{"formula": "tetragonal spinel CuRh2O4", "observed": "ordered moment 0.56 μB (tetragonally distorted spinel, powder, for Cu, 4 K, neutron scattering)", "xc": "DFT-r2SCAN", "Cu local moment [μ_B]": 0.43, "Rh local moment [μ_B]": 0.13, "O local moment [μ_B]": 0.07}
{"formula": "ScIrGa2", "sg": "Cmcm, No. 63", "xc": "DFT-r2SCAN", "formation enthalpy [eV/atom]": -0.79}
{"formula": "C15H9NO3", "sg": "P21", "xc": "r2SCAN+rVV10", "average volume per atom [Å³ per atom]": 10.1}
{"formula": "YScTe2", "sg": "Imm2, No. 44", "xc": "DFT-HSE06", "largest sphere-integrated Sc moment magnitude [μ_B]": 0.55, "largest sphere-integrated Y moment magnitude [μ_B]": 0.31}
{"formula": "Ca2MgIr3Ge4", "sg": "P-4m2, No. 115", "xc": "DFT-r2SCAN", "magnitude of e²qQ/h at the Mg site [MHz]": 4.97, "highest Mg NQR frequency [MHz]": 1.49}
{"formula": "CuTcCl6", "sg": "C2/m", "xc": "r2SCAN+rVV10", "electron effective mass m* (in-plane) [m_0]": 2.2, "n-type DOS effective mass [m_0]": 6.4, "effective DOS Nc (T = 300 K) [per cm³]": 4.1e+20, "separation between the lowest conduction band and the next one of the same spin [eV]": 0.94, "hole eff. mass [m_0]": 1.5, "effective mass of holes within the layers [m_0]": 1.0}
{"formula": "C8H12O2", "sg": "P21/c, No. 14", "xc": "r2SCAN+rVV10", "Vzz(O) [×10²¹ V/m²]": -19.0, "EFG asymmetry parameter η at the O site": 0.74, "magnitude of e²qQ/h at the O site [MHz]": 11.8, "highest O NQR frequency [MHz]": 3.26}
{"formula": "C20H14Te2", "sg": "C2/c", "xc": "r2SCAN+rVV10 shifted to the HSE06 gap", "energy at which direct absorption first reaches 1 per micrometre [eV]": 3.32, "calculated excess of the optical onset over the energy gap [eV]": 0.05, "energy at which direct absorption first reaches 10 per micrometre [eV]": 3.54, "linear absorption coefficient (direct transitions, 589 nm) [per μm]": 0.00, "ideal PCE at 0.5 μm absorber thickness (direct transitions only) [%]": 2.2}
{"formula": "MgTa2Ir2", "sg": "P4/mbm, No. 127", "xc": "DFT-r2SCAN", "average volume per atom [Å³ per atom]": 17.3}
{"formula": "CaCo2SbN", "sg": "Cmcm", "xc": "DFT-r2SCAN", "elastic tensor component C11 [GPa]": 140, "elastic tensor component C12 [GPa]": 54.1, "elastic tensor component C13 [GPa]": 57.9, "elastic tensor component C22 [GPa]": 155, "elastic tensor component C23 [GPa]": 62.0, "elastic tensor component C33 [GPa]": 175}
{"formula": "AcAu2In2", "sg": "I4/mmm, No. 139", "xc": "DFT-r2SCAN", "interband part of Im ε(ω) at a photon energy of 3 eV": 13, "interband part of Im ε(ω) at a photon energy of 5 eV": 5.1}
{"formula": "Ca2Pd2Zn15", "sg": "R-3m, No. 166", "xc": "DFT-r2SCAN", "unscreened plasma energy of the conduction electrons [eV]": 4.39, "lowest bare plasma energy over all polarisations [eV]": 3.95, "lowest plasmon frequency [eV]": 11.66, "plasmonic FOM (−Re ε/Im ε) at 633 nm": 0.98, "solar absorptance αs (opaque) [%]": 26, "T_lum (film thickness 10 nm) [%]": 25}